Computed values

Q: What does BEEF-vdW give for Fe2Te3 (space group R-3, no. 148)?
A: The magnetic moment per atom is 0.52 μB/atom.

Task: estimate the DFT (PBEsol) result for CaMgPH (space group R-3m, no. 166).
Answer: elastic Debye temperature θD 526.6 K

Task: estimate the r2SCAN meta-GGA result for FeNi2Ge (space group Fm-3m, no. 225).
Answer: magnetic moment per atom 0.88 μB/atom

Task: estimate the SevenNet-l3i5 (machine-learned potential) result for V4Pd (space group Fmmm, no. 69).
Answer: E_form -0.05 eV per atom

Q: What does PBEsol+SOC give for UFeGa5 (space group I4/mmm) (remark: doubtful: the cells may differ in a second way, such as a distortion that only some of them made, so their differences needn't come from the stated change)?
A: The magnetic moment per atom is 0.01 μB/atom.

Q: What does r2SCAN meta-GGA give for D022 VPt3 (space group I4/mmm) (-1.5% biaxial strain in the (100) plane)?
A: The c lattice constant is 7.793 Å, the mass density is 18.13 g/cm^3, the mean NN distance is 2.718 Å, the shortest bond length from Pt to its first coordination sphere is 2.712 Å, the distance from Pt to its farthest first-shell neighbor is 2.778 Å and the ε⊥ (normal to the (100) plane) is 1.675 %.
In experiments on unstrained VPt3 (I4/mmm), a = 3.861, c = 7.824 Å (diffraction).

Task: estimate the DFT (PBEsol) result for LaMnTiGe2 (space group I-4m2, no. 119).
Answer: magnetic moment per atom 0.32 μB/atom

Q: What does r2SCAN meta-GGA give for TlPbI3 (space group Cmcm, no. 63)?
A: The distance from Pb to its farthest first-shell neighbor is 3.250 Å.

Task: estimate the MACE-MPA-0 (machine-learned potential) result for MoPt2Al4 (space group R-3m).
Answer: GH 83.81 GPa, Young's modulus E in the Hill approximation 217.5 GPa, elastic stiffness coefficient c11 296.2 GPa, elastic stiffness coefficient c12 132.9 GPa, elastic stiffness coefficient c13 117.7 GPa and elastic stiffness coefficient c33 283.8 GPa

Task: estimate the SevenNet-l3i5 (machine-learned potential) result for Cu2ZnGaTe4 (space group I-4, no. 82).
Answer: GH 16.92 GPa, Young's modulus E in the Hill approximation 45.10 GPa, elastic stiffness coefficient c11 56.87 GPa, elastic stiffness coefficient c12 39.01 GPa, elastic stiffness coefficient c13 38.72 GPa and elastic stiffness coefficient c33 57.55 GPa

Task: estimate the r2SCAN meta-GGA result for Zn5S2SeTe2 (space group Cm, no. 8).
Answer: directionally averaged hole effective mass (harmonic mean) 0.430 m_e

Task: estimate the r2SCAN+rVV10 result for C18H4I4N4S4 (space group P-1, no. 2) (at p = 2 GPa) (remark: doubtful).
Answer: me* 1.08 m_e

Q: What does r2SCAN meta-GGA give for VCoGe (space group Pnma, no. 62) (-1.6% biaxial strain parallel to (001)) (remark: doubtful)?
A: The total energy per atom referenced to zero strain is 7.080 meV atom⁻¹.

Q: What does rev-vdW-DF2 give for AlS (space group P-3m1, no. 164)?
A: The elastic stiffness coefficient c33 is 35.50 GPa, the elastic stiffness coefficient c44 is 8.99 GPa and the VRH Poisson's ratio is 0.256.

Q: What does PET-OMat-S (machine-learned potential) give for Rb2TiWN4 (space group I-4, no. 82) (-1% biaxial strain parallel to (001))?
A: The total energy per atom referenced to zero strain is 0.969 meV atom⁻¹ and the avg. in-plane stress (+ = tension) is -0.813 GPa.

Q: What does HSE12s give for PbMgSe2 (space group Pmmn, no. 59) (shear strain of +1.5% between the [010] and [100] directions)?
A: The calculated bandgap is 1.53 eV.

Task: estimate the LC-ωPBE result for Li6Sr4TaNbN8 (space group C2, no. 5).
Answer: calculated min. direct gap 9.104 eV and 50th-percentile optical transition energy 12.67 eV

Task: estimate the PET-OMat-S (machine-learned potential) result for IrNi3SiGe (space group P-6m2, no. 187) (remark: without LO-TO splitting).
Answer: maximum zone-center phonon frequency (no LO-TO splitting) 305 cm-1

Q: What does DFT (PBEsol) give for Pt9AuSn2 (space group P4/mmm, no. 123) (+2% biaxial strain parallel to (001))?
A: The average DOS within approximately ±0.4 eV of the Fermi level is 0.817 states/eV per atom and the avg. in-plane stress (+ = tension) is 3.432 GPa.

Q: What does SevenNet-l3i5 (machine-learned potential) give for MgNdNi2P2 (space group P-3m1)?
A: The GH is 50.51 GPa, the Young's modulus E in the Hill approximation is 134.3 GPa, the elastic stiffness coefficient c11 is 230.9 GPa, the elastic stiffness coefficient c12 is 105.7 GPa, the elastic stiffness coefficient c13 is 101.1 GPa and the elastic stiffness coefficient c33 is 144.7 GPa.

Q: What does MACE-MPA-0 (machine-learned potential) give for Li9Zn2 (space group C2/m, no. 12)?
A: The E_form is -0.07 eV per atom.

Q: What does DFT (PBEsol) give for LaNi (space group Cmcm, no. 63) (-1% biaxial strain parallel to (001))?
A: The average DOS within approximately ±0.2 eV of the Fermi level is 0.814 states/eV per atom, the Fermi velocity averaged over the Fermi surface is 4.027 10⁵ m/s, the total energy per atom referenced to zero strain is 0.816 meV atom⁻¹ and the avg. in-plane stress (+ = tension) is -0.536 GPa.

Task: estimate the DFT (PBEsol) result for L12 PuAl3 (+3% biaxial strain parallel to (001)).
Answer: magnetic moment per atom 0.00 μB/atom

Task: estimate the r2SCAN+D3(BJ) result for 2H-NbS2 (space group P63/mmc) (+1.5% uniaxial strain along [1-100]).
Answer: mean strain normal to the load axis -0.348 %